With rVV10, we obtain for CSe₂ in Pa3̄ (at 4 GPa) a mean atomic volume of 23.5 Å³/atom.
Experiment gives SbOCl (P21/c) a volume of 22.66 Å³/atom (diffraction). Calculations on SbOCl in P4/nmm with LDA yield a mean atomic volume of 16.8 Å³/atom.
Calculations on ScInB₂O₆ in R3̄ with HSE06 yield a mean atomic volume of 10.2 Å³/atom.
With PBEsol, we obtain for MnP-type MoAs in Pnma a mean atomic volume of 15.9 Å³/atom.
With rVV10, we obtain for SnSc₆Te₁₀ in R3̄m a mean atomic volume of 31.0 Å³/atom.
In the lab, CF5NS2 (P-1) at ambient pressure shows a volume of 15.72 Å³/atom (diffraction). With HSE06+D3, we obtain for CF₅NS₂ in P1̄ (at 4.5 GPa) a mean atomic volume of 12.3 Å³/atom.
Calculations on LaIrAs in I41md (-1.5% uniaxial strain along [100]) with PBEsol yield a mean atomic volume of 21.5 Å³/atom.
Calculations on Bi2AsSe2 in C2/m (at 2 GPa) with PET-OMAD-S+D3(BJ) (machine-learned potential) yield a mean atomic volume of 24.1 Å³/atom.